compound, space group, system, theory, remark, magnetic moment [μB/atom], experimental value
Sr2CrNbO6, C2/m, +1% uniaxial strain along [010], HSE06, not the ground state, 0.30, -
CoPdAu2In, P3m1, -, AM05, not the ground state, 0.38, -
stannite-type CuMn2InSe4, -, -, LDA, -, 0.00, -
Ba2IrZnO6, Fm-3m, +1% biaxial strain in the (001) plane, HSE06, not the ground state, 0.30, -
NaLi2MoF6, R-3, "+3% uniaxial strain along [0001], other dimensions held", LDA, -, 0.30, -
Fe3GaSi2, P6/mmm, -0.8% biaxial strain in the (0001) plane, HSE03, -, 0.00, -
VInF3, Pm-3m, -1% biaxial strain in the (111) plane, PBEsol, -, 0.00, -
CoNi3, R-3m, +1.6% biaxial strain in the (0001) plane, MS-PBEl, -, 0.96, "unstrained Co0.25Ni0.75 (alloy, Fm-3m): saturation moment per atom = 0.89 μB"
AuCrO2, R-3m, -, PBEsol, not the ground state, 0.75, -
Zr2FeIn, P4/mmm, -, AM05, doubtful: it relaxed to a cell whose proportions differ from the given one's by over 8%, 0.00, -
MgZrFe4, F-43m, -, HSE06, -, 1.59, -
Mn3MoRu2, P4/mmm, -, PBEsol, doubtful, 1.19, -
NaMnSb, P4/nmm, -1% uniaxial strain along [100], PBEsol, -, 0.00, -
Ti2CuAl3, R-3m, +1.5% biaxial strain in the (11-20) plane, PBEsol+SOC, -, 0.09, -
Fe2Ga, I4/mcm, -, SOGGA, -, 1.52, -
SrMnGe, P4/nmm, -2% uniaxial strain along [001], PBEsol+SOC, -, 0.73, -
Fe3Pt2Pd, P4/mmm, -, r2SCAN, -, 1.77, -
MnGe2I6, C2/m, -, PBEsol+SOC, -, 0.56, -
FeIn2, Fmmm, on the lattice of FeSn2, LDA, -, 0.00, -
Co2Ni3Ag, P4/mmm, "+1.5% biaxial strain in the (001) plane, other dimensions held", MGGAC, -, 0.97, -
NaRuF6, P312, -, HSE06, -, 0.38, -
LaMnSbO6, P312, -, optB86b-vdW+U, -, 0.33, -
NiPt, R-3m, +2.25% biaxial strain in the (10-10) plane, HSE06, -, 0.59, "unstrained Ni0.5Pt0.5 (alloy, Fm-3m): saturation moment per atom = 0.22 μB (average moment per atom)"
CaFe2Si2, I4/mmm, -2% uniaxial strain along [100], SCAN+rVV10, -, 0.78, -
Ba2TiMnO6, Fm-3m, on the lattice of Ba2ZrMnO6, HISS, -, 0.30, -
orthorhombic GdScO3, -, +3% uniaxial strain along [100], LDA+U, -, 1.40, -
CdI2-type VI2, P-3m1, -, r2SCAN+D3(BJ)+SOC, -, 1.00, -
HfVS2Te2, P-6m2, -, SCAN, -, 0.17, -
CaNi4O8, R-3m, -1.5% uniaxial strain along [0001], r2SCAN, -, 0.15, -
FeNi7, Fm-3m, -, LAK, -, 1.04, -
KLu2FeSe6, R-3, -, HISS, -, 0.10, -
YCoSi, P4/nmm, -, HISS, doubtful: it relaxed to a cell whose proportions differ from the given one's by over 8%, 0.61, -